PdZr2Se4 in Pm was studied in r²SCAN, where its volume equals 23.8 Å³/atom. elpasolite Rb2KCoF6 (no spin) was studied in r2SCAN+U, where its volume equals 16.3 Å³/atom. Within linear response in PBEsol, with spin-orbit coupling, Li2TlIn in Fm-3m is found to have an electron-phonon coupling λ, with spin-orbit coupling of 0.75. Within r²SCAN, Th2CH3 in P-3m1 is found to have a density of 10.14 g/cm³, an energy above competing phases of -3 meV/atom, a cohesive energy of 5.02 eV/atom and a states at Fermi level of 0.28 per eV per atom. Within r2SCAN+rVV10, LiIO2F2 in Imma is found to have a net magnetic moment of 0.00 μB/atom. Within r²SCAN, CsLi2(OH)3 in P21/m is found to have a static dielectric constant of 7.9. Within r²SCAN, LiCu2S2 in P-4m2 is found to have a volume of 16.9 Å³/atom. Within r²SCAN, HfNb3GaC3 in P3m1 is found to have a calculated band gap of 0.00 eV. ZrMoTe4 in P2/m was studied in r2SCAN+rVV10, where its volume equals 28.6 Å³/atom. SrPbI4 in Pmc21 was studied in r2SCAN+rVV10, where its net magnetic moment equals 0.00 μB/atom. Within r²SCAN, tetragonal SmOF (remark: 4f levels left out) is found to have a calculated least direct gap of 5.61 eV. Within r²SCAN, Sc4AsS3 in I4/mmm is found to have a width of the hyperbolic range of photon energy of 0.00 eV, a chroma C* of 29, a lightness L* of 47, a redness a* of 29, a yellowness b* of -5 and a least plasma energy over polarisations of 5.08 eV. Within r2SCAN+rVV10, Sn2SeI2 in P-3m1 is found to have a density of 5.45 g/cm³, an energy above competing phases of 29 meV/atom and a cohesive energy of 2.98 eV/atom. CuScSeS in P3m1 was studied in r²SCAN, where its electronic permittivity equals 9.87, its lowest optical vibration at Γ equals 89 cm⁻¹ and its highest vibration at Γ, with the longitudinal shift equals 329 cm⁻¹. BaPbHf2O6 in Fm-3m was studied in HSE, where its volume equals 14.3 Å³/atom. Within r2SCAN+D4, SiBr2 in Pnma is found to have a formation energy of -0.71 eV/atom. RhTe3 in C2/m was studied in r2SCAN+D4, where its density equals 7.30 g/cm³, its energy above competing phases equals 73 meV/atom and its states at Fermi level equals 0.35 per eV per atom. Within r²SCAN, NdPtSiF in P4/nmm is found to have a volume of 17.4 Å³/atom. RhSb in Pnma was studied in r²SCAN, where its formation energy equals -0.52 eV/atom. ZnGeP2 in Pna21 was studied in r²SCAN, where its calculated band gap equals 1.26 eV. Measurements on ZnGeP2 (I-42d) find a band gap of 2.0 eV (single crystal, absorption edge and electroreflectance). Within r²SCAN, YAgS2 in R-3m is found to have a mean electron effective mass of 1.15 m_e. Within PBE against the same mixture, half-Heusler YNiBi in F-43m (compare: mixture) is found to have an energy in PBE above the mixture of its competing phases of -77 meV per atom. InBr in P4/nmm was studied in HSE, where its calculated least direct gap equals 1.52 eV. Experimentally, InBr (Cmcm) has a smallest direct gap of 2.33 eV (2 K, polarised reflection). Within HISS, BC2N in P2221 is found to have a calculated band gap by HISS of 4.12 eV and a calculated excess of the least direct gap over the band gap by HISS of 0.00 eV. In the lab, BC2N (phase not stated) shows a band gap of 2.0 eV.